Calculations on monoclinic Pt<sub>5</sub>P<sub>5</sub>HS<sub>5</sub>Cl<sub>2</sub> (No. 9) with r²SCAN yield a volume of 20.7 Å³ per atom. With r²SCAN, we obtain for cubic NiInCr<sub>4</sub>S<sub>8</sub> (No. 216) a volume of 18.1 Å³ per atom. With r2SCAN+rVV10, we obtain for trigonal As<sub>2</sub>S<sub>3</sub> (No. 144) a volume of 25.9 Å³ per atom. Measurements on As2S3 (P21/c) find a volume of 23.38 Å³/atom (diffraction). With r²SCAN, we obtain for orthorhombic RuGe (No. 62) a volume of 14.7 Å³ per atom. With HSE, we obtain for cubic PtZnP<sub>6</sub> (No. 201) a volume of 17.4 Å³ per atom. Calculations on tetragonal MnFe<sub>2</sub>CoAl<sub>4</sub> (No. 123) with r²SCAN yield a volume of 12.7 Å³ per atom. With r2SCAN+rVV10, we obtain for monoclinic Cu<sub>7</sub>Ni<sub>2</sub>Te<sub>12</sub> (No. 6) a volume of 23.9 Å³ per atom. Calculations on trigonal Sc<sub>2</sub>Hf<sub>3</sub>N<sub>4</sub> (No. 164) with r²SCAN yield a volume of 12.8 Å³ per atom. With r²SCAN, we obtain for orthorhombic Cs<sub>2</sub>SmReN<sub>4</sub> (No. 31) a volume of 22.0 Å³ per atom. Calculations on SrNiH3 (Pm-3m) with r²SCAN yield a volume of 9.8 Å³ per atom. With r²SCAN, we obtain for tetragonal NiAlSi (No. 129) a volume of 13.8 Å³ per atom. With rev-vdW-DF2, we obtain for trigonal SnB<sub>2</sub>O<sub>3</sub>F<sub>2</sub> (No. 157) a volume of 10.5 Å³ per atom. Calculations on Mn3HF5 (Cmmm) with r2SCAN+U yield a volume of 12.7 Å³ per atom. Calculations on SrFe3NiP12 (R-3) with r²SCAN yield a volume of 14.1 Å³ per atom. With PBE0, we obtain for monoclinic RbTlEr<sub>4</sub>Ta<sub>2</sub>W<sub>4</sub>O<sub>24</sub> (No. 5) a volume of 13.6 Å³ per atom. With r²SCAN, we obtain for cubic MgSc<sub>7</sub>S<sub>8</sub> (No. 225) a volume of 17.7 Å³ per atom. With r2SCAN+rVV10, we obtain for triclinic Hf<sub>3</sub>Sn<sub>5</sub>S<sub>12</sub> (No. 2) a volume of 22.2 Å³ per atom. Calculations on rhombohedral TiGeO<sub>3</sub> (No. 148) with r²SCAN yield a volume of 14.5 Å³ per atom. With r²SCAN, we obtain for tetragonal BiMg<sub>35</sub>O<sub>36</sub> (No. 139) a volume of 9.6 Å³ per atom. With r²SCAN, we obtain for cubic ScTc<sub>2</sub> (No. 227) a volume of 16.8 Å³ per atom. With r²SCAN, we obtain for cubic MoRuGe (No. 216) a volume of 16.7 Å³ per atom. With r²SCAN, we obtain for cubic Ra<sub>2</sub>Hf<sub>2</sub>Si<sub>3</sub>O<sub>12</sub> (No. 198) a volume of 14.6 Å³ per atom. Calculations on 2H-WSe2 (P63/mmc) with r2SCAN+rVV10 yield a volume of 20.7 Å³ per atom. As measured, WSe2 (P63/mmc) has a volume of 20.26 Å³/atom (diffraction). With HSE, we obtain for Cu3VO4 (Pmn21) a volume of 11.8 Å³ per atom. Calculations on orthorhombic ScAsSe<sub>2</sub>S (No. 62) with r2SCAN+rVV10 yield a volume of 24.1 Å³ per atom. With HSE, we obtain for monoclinic W<sub>2</sub>MoO<sub>9</sub> (No. 3) a volume of 14.3 Å³ per atom. Calculations on orthorhombic SnNb<sub>2</sub>WO<sub>8</sub> (No. 38) with r²SCAN yield a volume of 13.3 Å³ per atom. Calculations on trigonal CsKPdC<sub>2</sub> (No. 156) with r²SCAN yield a volume of 27.0 Å³ per atom. Calculations on trigonal Li<sub>4</sub>Ag<sub>2</sub>Te<sub>3</sub> (No. 164) with r2SCAN+D4 yield a volume of 23.2 Å³ per atom. Calculations on triclinic Mn<sub>4</sub>Sb<sub>2</sub>S<sub>7</sub> (No. 2) with r2SCAN+rVV10 yield a volume of 19.7 Å³ per atom. Calculations on CsGaS<sub>2</sub>-mC16 with r2SCAN+rVV10 yield a volume of 30.1 Å³ per atom. Measurements on CsGaS2 (C2/c) find a volume of 30.83 Å³/atom (diffraction). With r²SCAN, we obtain for orthorhombic TmAcSc<sub>2</sub>O<sub>6</sub> (No. 26) a volume of 12.9 Å³ per atom.